Computed values

When Cu1 S3 Ta1 (Pnma) is measured, the band gap is 1.24 eV (photoluminescence). Cu1 S3 Ta1 (space group Pnma, orthorhombic) was studied in PBE0 (remark: doubtful: the step to a band edge, which was taken from another method's bands, may not hold here), where its calculated E_gap equals 1.8 eV.
A two-dimensional (2D) nanosheet of Br6 Cr1 Ni1 was studied in DFT (PBE), where its calculated E_gap equals 0.0 eV.
Within PBE+rVV10L, a two-dimensional (2D) nanosheet of manganese thiogallate (+1.5% in-plane biaxial strain) is found to have a calculated E_gap of 0.0 eV.
Within HSE06@PBE, GeSi5 (space group P2/m) (at 1 GPa) is found to have a calculated E_gap of 1.1 eV.
Al2 Cu1 Ru1 (space group P4/mmm, tetragonal) (-2% equibiaxial strain in (100)) was studied in DFT (PBEsol), where its calculated E_gap equals 0.0 eV.
Within DFT (PBEsol), As1 Li2 O6 Sb1 (space group R3, rhombohedral) is found to have a calculated E_gap of 3.2 eV.
In1 N4 Sc1 Y2 (space group R3m, rhombohedral) was studied in DFT (PBEsol), where its calculated E_gap equals 0.8 eV.
Within DFT (PBE), a two-dimensional (2D) nanosheet of In4 S1 Se1 Te2 (uniaxial strain of +1.5% parallel to the shortest primitive vector, no Poisson relaxation) is found to have a calculated E_gap of 1.0 eV.
Measurements on unstrained SiO2 (P42/mnm) find an optical gap of 8.75 eV (single crystal, 290 K, optical absorption threshold). Within LDA (VWN), rutile-type silicon dioxide ([110] axis strained by +4.5%, remaining dimensions unchanged) is found to have a calculated E_gap of 4.7 eV.
BaCaFe2O6 (space group P4/mmm) (no spin) was studied in DFT (PBEsol), where its calculated E_gap equals 0.0 eV.
Within TPSS, Ga3AsSb2 (space group Imm2) is found to have a calculated E_gap of 0.0 eV.
Within HSE03, Al6 As2 P1 Sb3 (space group P3m1, trigonal) is found to have a calculated E_gap of 0.9 eV.
Measurements on unstrained GaP (phase not stated) find a band gap of 2.24 eV (indirect, fundamental absorption edge). GaP (space group F-43m) (on the lattice of InP) was studied in PBE0, where its calculated E_gap equals 1.1 eV.
Within HSE06 hybrid DFT, O8 Ti3 Zr1 (space group Cmmm, orthorhombic) is found to have a calculated E_gap of 3.4 eV.
Within HSE06@PBE, B1 magnesium sulphide (+2.25% (111) biaxial strain, out-of-plane dimension fixed) is found to have a calculated E_gap of 3.7 eV.
As measured, Zn0.8Mg0.2O (alloy, wurtzite, P63mc) has an optical gap of 3.75 eV (film, 300 K, nominal composition, Mg fraction 0.1725 by EDX, Tauc plot of absorption). Mg1 O5 Zn4 (space group R-3m, rhombohedral) ([0001]–[11-20] shear strain: +2.25%) was studied in DFT (PBE), where its calculated E_gap equals 1.2 eV.
In the lab, unstrained GaAs (F-43m) shows a band gap of 1.42 eV (300 K, bulk). Within GW (G0W0@PBE), gallium(III) arsenide (-0.75% equibiaxial strain in (110)) is found to have a calculated E_gap of 1.0 eV.
In the lab, CdSe (P63mc) shows a band gap of 1.74 eV (α, 298 K). Within HSE03, wurtzite CdSe (space group P63mc) is found to have a calculated E_gap of 1.4 eV.
InGaAl2N4 (space group P-42m) (+4.5% shear strain between [110] and [001]) was studied in HSE06@PBE, where its calculated E_gap equals 3.1 eV.
K1 O6 Sn2 Y1 (space group Amm2, orthorhombic) (relaxed from orthorhombic Amm2) was studied in HSE06@PBE, where its calculated E_gap equals 3.2 eV.
Within HSE06@PBE, O6 Sn1 Sr2 Zr1 (space group C2/m, monoclinic) is found to have a calculated E_gap of 5.7 eV.
Within DFT-LDA, SnPbSi2Ge4 (space group Fmm2) is found to have a calculated E_gap of 0.0 eV.
When Si (Fd-3m) is measured, the band gap is 1.1 eV (diamond structure, 0 K). silicon was studied in GW (G0W0@PBE), where its calculated E_gap equals 1.1 eV.
SnMoS4 (space group P-6m2) was studied in DFT (PBE) (remark: doubtful: the gap is so narrow that the bands may be crossed or inverted), where its calculated E_gap equals 0.1 eV.